DFT results

PET-MAD-S 1.6 (machine-learned potential) run on Ba2HfPbO6 (P4/mmm, #123) finished: isotropic shear modulus μ (Hill approximation) = 88.54 GPa, aggregate Young's modulus Y (VRH) = 219.2 GPa, second-order elastic constant C11 = 285.1 GPa, second-order elastic constant C12 = 68.43 GPa, second-order elastic constant C13 = 69.58 GPa, second-order elastic constant C33 = 270.2 GPa
DFT (LDA) run on lonsdaleite (C) (P63/mmc) finished: isotropic shear modulus μ (Hill approximation) = 546.2 GPa, aggregate Young's modulus Y (VRH) = 1179 GPa, ΔE (vs. R-3m phase) = 8.39 meV/atom, isotropic Poisson ratio (VRH) = 0.079, HV (empirical estimate) = 82.47 GPa; vs experimental value: C (diamond, Fd-3m): shear modulus = 540 GPa (298 K, polycrystalline average), Young's modulus = 1100 GPa (bulk), Poisson's ratio = 0.07 (CVD), Knoop hardness = 7000 kgf/mm² (298 K)
DFT-PBEsol run on B6N5As (Cm, #8) finished: isotropic shear modulus μ (Hill approximation) = 263.3 GPa, aggregate Young's modulus Y (VRH) = 609.1 GPa, isotropic Poisson ratio (VRH) = 0.157, HV (empirical estimate) = 39.76 GPa, polycrystalline P-wave velocity = 12.51 km/s
DFT-PBE run on tetragonal barium dioxide finished: isotropic shear modulus μ (Hill approximation) = 34.93 GPa, aggregate Young's modulus Y (VRH) = 89.28 GPa, second-order elastic constant C11 = 126.9 GPa, second-order elastic constant C12 = 55.23 GPa, second-order elastic constant C13 = 33.60 GPa
Tersoff (force field) run on SiGe (Pmma, #51) finished: isotropic shear modulus μ (Hill approximation) = 55.81 GPa, aggregate Young's modulus Y (VRH) = 137.7 GPa, isotropic Poisson ratio (VRH) = 0.234, HV (empirical estimate) = 8.428 GPa, polycrystalline P-wave velocity = 6.394 km/s, polycrystalline transverse sound velocity = 3.768 km/s
SevenNet-0 (machine-learned potential) run on MnCu3 (Cmmm, #65) (remark: not the ground state) finished: isotropic shear modulus μ (Hill approximation) = 30.38 GPa, aggregate Young's modulus Y (VRH) = 80.35 GPa, isotropic Poisson ratio (VRH) = 0.322, polycrystalline P-wave velocity = 3.754 km/s, polycrystalline transverse sound velocity = 1.922 km/s, θD from the mean sound velocity = 277.0 K
PET-OMat-S (machine-learned potential) run on HfTiCoSi2 (I-4m2, #119) finished: isotropic shear modulus μ (Hill approximation) = 50.02 GPa, aggregate Young's modulus Y (VRH) = 135.8 GPa, second-order elastic constant C11 = 198.5 GPa, second-order elastic constant C12 = 141.8 GPa, second-order elastic constant C13 = 123.2 GPa, second-order elastic constant C33 = 260.8 GPa
MACE-MPA-0 (machine-learned potential) run on In2GeHfO7 (Cm, #8) finished: isotropic shear modulus μ (Hill approximation) = 40.01 GPa, aggregate Young's modulus Y (VRH) = 107.2 GPa, isotropic Poisson ratio (VRH) = 0.339, polycrystalline P-wave velocity = 5.183 km/s, polycrystalline transverse sound velocity = 2.557 km/s, θD from the mean sound velocity = 349.5 K
PET-MAD-S 1.6 (machine-learned potential) run on CsSbSe2 (P2/c, #13) finished: isotropic shear modulus μ (Hill approximation) = 3.99 GPa, aggregate Young's modulus Y (VRH) = 10.75 GPa, isotropic Poisson ratio (VRH) = 0.347, polycrystalline P-wave velocity = 1.996 km/s, polycrystalline transverse sound velocity = 0.965 km/s, θD from the mean sound velocity = 94.44 K
PET-OMat-S+D3(BJ) (machine-learned potential) run on Y2AlVO7 (Cm, #8) finished: isotropic shear modulus μ (Hill approximation) = 39.87 GPa, aggregate Young's modulus Y (VRH) = 107.5 GPa, isotropic Poisson ratio (VRH) = 0.348, polycrystalline P-wave velocity = 6.597 km/s, polycrystalline transverse sound velocity = 3.189 km/s, θD from the mean sound velocity = 441.1 K
PET-OMat-S (machine-learned potential) run on PbSnGe2 (P-4m2, #115) finished: isotropic shear modulus μ (Hill approximation) = 22.76 GPa, aggregate Young's modulus Y (VRH) = 57.58 GPa, second-order elastic constant C11 = 76.69 GPa, second-order elastic constant C12 = 15.95 GPa, second-order elastic constant C13 = 30.43 GPa, second-order elastic constant C33 = 60.28 GPa
MACE-MPA-0+D3(BJ) (machine-learned potential) run on GdGa3O6 (Cm) finished: isotropic shear modulus μ (Hill approximation) = 42.47 GPa, aggregate Young's modulus Y (VRH) = 114.7 GPa, isotropic Poisson ratio (VRH) = 0.350, polycrystalline P-wave velocity = 5.434 km/s, polycrystalline transverse sound velocity = 2.609 km/s, θD from the mean sound velocity = 378.3 K
SevenNet-l3i5 (machine-learned potential) run on CoNi2RhAl4 (Pmmm, #47) finished: isotropic shear modulus μ (Hill approximation) = 50.11 GPa, aggregate Young's modulus Y (VRH) = 136.9 GPa
PET-OMAD-S+D3(BJ) (machine-learned potential) run on Mg3SeTe2 (P3m1, #156) finished: isotropic shear modulus μ (Hill approximation) = 9.41 GPa, aggregate Young's modulus Y (VRH) = 26.20 GPa, second-order elastic constant C11 = 54.81 GPa, second-order elastic constant C12 = 37.04 GPa, second-order elastic constant C13 = 30.29 GPa, second-order elastic constant C33 = 58.11 GPa
DFT-PBE run on SnGe2Si3N8 (Pm) finished: isotropic shear modulus μ (Hill approximation) = 79.52 GPa, aggregate Young's modulus Y (VRH) = 204.6 GPa, isotropic Poisson ratio (VRH) = 0.286, HV (empirical estimate) = 12.01 GPa, polycrystalline P-wave velocity = 7.710 km/s
PET-OMat-S (machine-learned potential) run on TaMo3CN (Cm) finished: isotropic shear modulus μ (Hill approximation) = 80.03 GPa, aggregate Young's modulus Y (VRH) = 217.2 GPa, isotropic Poisson ratio (VRH) = 0.357, polycrystalline P-wave velocity = 5.766 km/s, polycrystalline transverse sound velocity = 2.718 km/s, θD from the mean sound velocity = 390.9 K
EAM (force field) run on TiTaMo4 (Amm2, #38) finished: isotropic shear modulus μ (Hill approximation) = 97.24 GPa, aggregate Young's modulus Y (VRH) = 253.9 GPa
PET-OMAD-S (machine-learned potential) run on KInSn (F-43m) finished: isotropic shear modulus μ (Hill approximation) = 14.08 GPa, aggregate Young's modulus Y (VRH) = 35.95 GPa, second-order elastic constant C11 = 52.58 GPa, second-order elastic constant C12 = 13.91 GPa, second-order elastic constant C44 = 11.36 GPa, isotropic Poisson ratio (VRH) = 0.276
MACE-MPA-0+D3(BJ) (machine-learned potential) run on CdSc2SnO6 (P-3m1) finished: isotropic shear modulus μ (Hill approximation) = 22.21 GPa, aggregate Young's modulus Y (VRH) = 61.65 GPa, second-order elastic constant C11 = 181.6 GPa, second-order elastic constant C12 = 116.6 GPa, second-order elastic constant C13 = 79.78 GPa, second-order elastic constant C33 = 73.65 GPa
GFN1-xTB (tight binding) run on In5ScN6 (R3, #146) finished: isotropic shear modulus μ (Hill approximation) = 27.89 GPa, aggregate Young's modulus Y (VRH) = 74.88 GPa, second-order elastic constant C11 = 131.0 GPa, second-order elastic constant C12 = 72.21 GPa, second-order elastic constant C13 = 49.42 GPa, second-order elastic constant C33 = 115.8 GPa
DFT (LDA) run on wurtzite indium monoarsenide (remark: doubtful) finished: isotropic shear modulus μ (Hill approximation) = 25.52 GPa, aggregate Young's modulus Y (VRH) = 66.98 GPa, second-order elastic constant C11 = 95.11 GPa, second-order elastic constant C12 = 48.64 GPa, second-order elastic constant C13 = 32.84 GPa, second-order elastic constant C33 = 116.1 GPa; vs experimental value: InAs (F-43m): shear modulus = 28 GPa, Young's modulus = 76 GPa (polycrystal)
DFT-PBEsol run on CuAu-ordered InGaSb2 (P-4m2, #115) (remark: doubtful: the k-mesh, or the interpolation on it, may be too coarse) finished: isotropic shear modulus μ (Hill approximation) = 20.40 GPa, aggregate Young's modulus Y (VRH) = 53.44 GPa, isotropic Poisson ratio (VRH) = 0.310, HV (empirical estimate) = 3.080 GPa, polycrystalline P-wave velocity = 3.626 km/s, polycrystalline transverse sound velocity = 1.903 km/s
PBEsol+D3(BJ) run on Cd3ZnS4 (P-43m, #215), on the lattice of Cd3ZnSe4 finished: isotropic shear modulus μ (Hill approximation) = 22.12 GPa, aggregate Young's modulus Y (VRH) = 55.13 GPa, second-order elastic constant C11 = 54.87 GPa, second-order elastic constant C12 = 26.93 GPa, second-order elastic constant C44 = 30.09 GPa
MACE-MPA-0 (machine-learned potential) run on gallium monoarsenide finished: isotropic shear modulus μ (Hill approximation) = 33.22 GPa, aggregate Young's modulus Y (VRH) = 85.08 GPa, second-order elastic constant C11 = 92.01 GPa, second-order elastic constant C12 = 50.92 GPa, second-order elastic constant C44 = 45.84 GPa, isotropic Poisson ratio (VRH) = 0.281; vs experimental value: shear modulus = 46.6 GPa, Young's modulus = 118 GPa, C11 = 118.77 GPa (zincblende, single crystal, 298 K, adiabatic), C12 = 53.72 GPa (β-ZnS type, single crystal, 298 K), C44 = 59.5 GPa (zinc blende, single crystal, 300 K), Poisson's ratio = 0.29 (sphalerite)